{"formula": "anatase TiO2 with 5 Sn for Ti in 8 formula units", "case": "one quasi-random cell, stress-free, space group P2, the ideal anatase cell's axes a ≤ b", "xc": "r2SCAN+rVV10", "remark": "not checked against measurements", "unit-cell edge length a [angstrom]": 3.895, "length of lattice vector b [angstrom]": 3.895, "lattice constant c [angstrom]": 10.099, "formula-unit volume [Å³]": 38.30, "maximum deviation of the cell angles from 90° [deg]": 0.1}
{"formula": "ZrO2:Si (Pca2₁, Si on 6.25% of cation sites)", "case": "(111) epitaxial film, -1% biaxial strain, alloy modeled by one Zr30Si2O64 SQS", "xc": "DFT (LDA)", "remark": "not checked against measurements", "unit-cell edge length a [angstrom]": 5.228, "unit-cell dimension along the b axis [angstrom]": 4.968, "c [angstrom]": 4.984}
{"formula": "In-doped anatase TiO2 with 2 In substituting for Ti and 1 oxygen vacancy per 16 formula units", "case": "lowest-energy configuration found, zero stress, space group Pm, axes of the ideal anatase cell with a ≤ b", "xc": "DFT (LDA)", "remark": "not checked against measurements", "unit-cell edge length a [angstrom]": 3.744, "length of lattice vector b [angstrom]": 3.748, "lattice constant c [angstrom]": 9.791, "formula-unit volume [Å³]": 34.34, "maximum deviation of the cell angles from 90° [deg]": 0.2}
{"formula": "polar orthorhombic (Pca21) Hf0.25Zr0.75O2", "case": "stress-free, one quasi-random Zr24Hf8O64 cell", "xc": "DFT (LDA)", "unit-cell edge length a [angstrom]": 5.206, "unit-cell dimension along the b axis [angstrom]": 5.007, "c [angstrom]": 5.022}
{"formula": "rutile TiO2 supercell (8 formula units) containing 2 oxygen vacancies and 2 Mg substituting for Ti", "case": "lowest-energy config. found, stress = 0, SG P1, ideal rutile axes, a ≤ b", "xc": "r2SCAN+rVV10", "remark": "not checked against measurements; the rutile cell is probably only metastable", "unit-cell edge length a [angstrom]": 4.557, "length of lattice vector b [angstrom]": 4.638, "lattice constant c [angstrom]": 3.044, "formula-unit volume [Å³]": 32.15, "maximum deviation of the cell angles from 90° [deg]": 1.4}
{"formula": "rutile TiO2 supercell (8 formula units) with 1 Y and 1 Ta substituting for Ti atoms", "case": "lowest in energy of the arrangements tried, relaxed to σij = 0, Cm space group, indexed on the ideal rutile cell with a ≤ b", "xc": "DFT (LDA)", "remark": "not checked against measurements", "unit-cell edge length a [angstrom]": 4.650, "length of lattice vector b [angstrom]": 4.650, "lattice constant c [angstrom]": 3.004, "formula-unit volume [Å³]": 32.47, "maximum deviation of the cell angles from 90° [deg]": 1.6}
{"formula": "wurtzite AlN doped with 16.7% La on the cation sites, with the dopants aligned in continuous columns along the c axis", "case": "variable-cell relaxation to zero stress, Al40La8N48 supercell", "xc": "hybrid DFT (HSE06)", "remark": "not checked against measurements", "unit-cell edge length a [angstrom]": 3.245, "c [angstrom]": 5.180}
{"formula": "wurtzite Al0.75Sc0.25N with B on 8.33% of the cation sites", "case": "stress-free, one quasi-random Al32Sc12B4N48 cell", "xc": "hybrid DFT (HSE06)", "remark": "not checked against measurements", "unit-cell edge length a [angstrom]": 3.208, "c [angstrom]": 4.955}
{"formula": "polar Pca2₁ phase of HfO2 with 6.25 cat.% Al and compensating vacancies on 1.56% of O sites", "case": "(001) epitaxial film, 0% biaxial strain, alloy modeled by one Hf30Al2O63 SQS", "xc": "DFT-PBEsol", "remark": "not checked against measurements", "unit-cell edge length a [angstrom]": 5.219, "unit-cell dimension along the b axis [angstrom]": 4.998, "c [angstrom]": 5.032}
{"formula": "HfO2:Si (Pca2₁, Si on 3.12% of cation sites)", "case": "fully relaxed, single Hf31SiO64 SQS", "xc": "r2SCAN+rVV10", "remark": "not checked against measurements", "unit-cell edge length a [angstrom]": 5.245, "unit-cell dimension along the b axis [angstrom]": 5.002, "c [angstrom]": 5.031}
{"formula": "rock salt GaN with compensating vacancies on 2.08% of the cation sites and compensating vacancies on 2.08% of the N sites", "case": "stress-free, Ga47N47 cell", "xc": "DFT-PBEsol", "unit-cell edge length a [angstrom]": 4.233}
{"formula": "O-doped wurtzite AlN with O on 6.25% of anion sites and charge-compensating vacancies on 2.08% of cation sites", "case": "(0001)-oriented film, -3% biaxial strain, Al47N45O3 supercell", "xc": "DFT (r2SCAN)", "remark": "not checked against measurements", "unit-cell edge length a [angstrom]": 3.014, "c [angstrom]": 5.047}
{"formula": "perovskite BaTiO3:Ca (4 Ca_Ba per 8 f.u.)", "case": "a single unstressed quasirandom supercell of Pmm2 symmetry, pseudocubic cell edges a ≤ b ≤ c", "xc": "r2SCAN+rVV10", "remark": "not checked against measurements", "unit-cell edge length a [angstrom]": 3.866, "length of lattice vector b [angstrom]": 3.882, "lattice constant c [angstrom]": 4.063, "formula-unit volume [Å³]": 60.98}
{"formula": "Al-doped rutile TiO2 with 2 Al replacing Ti and 1 O vacancy per 16 formula units", "case": "lowest arrangement found, (110) film at 0% biaxial strain, space group Fmm2, the ideal rutile cell's axes a ≤ b", "xc": "DFT (LDA)", "remark": "not checked against measurements; for one orientation of the dopants", "unit-cell edge length a [angstrom]": 4.536, "length of lattice vector b [angstrom]": 4.536, "lattice constant c [angstrom]": 2.912, "formula-unit volume [Å³]": 29.96, "maximum deviation of the cell angles from 90° [deg]": 1.1}
{"formula": "IrSn2", "sg": "Fm-3m, cubic", "xc": "DFT (r2SCAN)", "lattice parameter along the a axis [angstrom]": 6.367, "lab value": "a = 6.338 Å (fluorite type)"}
{"formula": "CaCu5-type SrCu5", "sg": "P6/mmm", "xc": "RPBE", "lattice parameter along the a axis [angstrom]": 5.3555, "lattice constant c [angstrom]": 4.0972, "lab value": "a = 5.261, c = 4.058 Å (diffraction)"}
{"formula": "polar Pca2₁ phase of Hf0.5Zr0.5O2 with 12.5 cat.% Ga and compensating vacancies on 3.12% of O sites", "case": "(001) epitaxial film, 0% biaxial strain, alloy modeled by one Hf14Zr14Ga4O62 SQS", "xc": "DFT (r2SCAN)", "remark": "not checked against measurements; the polar phase is strongly distorted", "unit-cell edge length a [angstrom]": 5.272, "unit-cell dimension along the b axis [angstrom]": 5.027, "c [angstrom]": 5.075}
{"formula": "(010)-oriented 180° domain boundary in polar orthorhombic Hf0.821Y0.089Nb0.089O2, space group Pca2_1", "case": "Pbca-type wall with reversal of the tetragonal pattern, polar layer facing polar layer, one random supercell of 168 sites", "xc": "r2SCAN+rVV10", "monodomain lattice parameter a [angstrom]": 5.245, "lattice constant b (of a single domain) [Å]": 5.034, "c-axis length of the single-domain crystal [angstrom]": 5.060}
{"formula": "Pt2CuAl", "sg": "P4/mmm, tetragonal", "xc": "DFT (r2SCAN)", "lattice parameter along the a axis [angstrom]": 3.965, "lattice constant c [angstrom]": 3.499}
{"formula": "zb-AlN:Y with Y on 50% of cation sites", "case": "fully relaxed, single Al24Y24N48 SQS", "xc": "DFT (r2SCAN)", "remark": "not checked against measurements", "unit-cell edge length a [angstrom]": 4.804}
{"formula": "beta1-NiZn", "xc": "RPBE", "lattice parameter along the a axis [angstrom]": 2.743, "lattice constant c [angstrom]": 3.317, "lab value": "a = 2.751, c = 3.211 Å (tetragonal)"}
{"formula": "AlN (wurtzite), Ga content 12.5% and La content 12.5% of cation sites", "case": "fully relaxed, single Al36Ga6La6N48 SQS", "xc": "DFT-PBEsol", "remark": "not checked against measurements", "unit-cell edge length a [angstrom]": 3.222, "c [angstrom]": 5.163}
{"formula": "Mo3Ni2N", "sg": "P4132", "xc": "DFT (r2SCAN)", "lattice parameter along the a axis [angstrom]": 6.609, "lab value": "a = 6.634 Å (diffraction)"}
{"formula": "Hf0.5Zr0.5O2:Ti (Pca2₁, Ti on 12.5% of cation sites)", "case": "fully relaxed, single Hf14Zr14Ti4O64 SQS", "xc": "DFT-PBEsol", "remark": "not checked against measurements", "unit-cell edge length a [angstrom]": 5.225, "unit-cell dimension along the b axis [angstrom]": 4.992, "c [angstrom]": 5.029}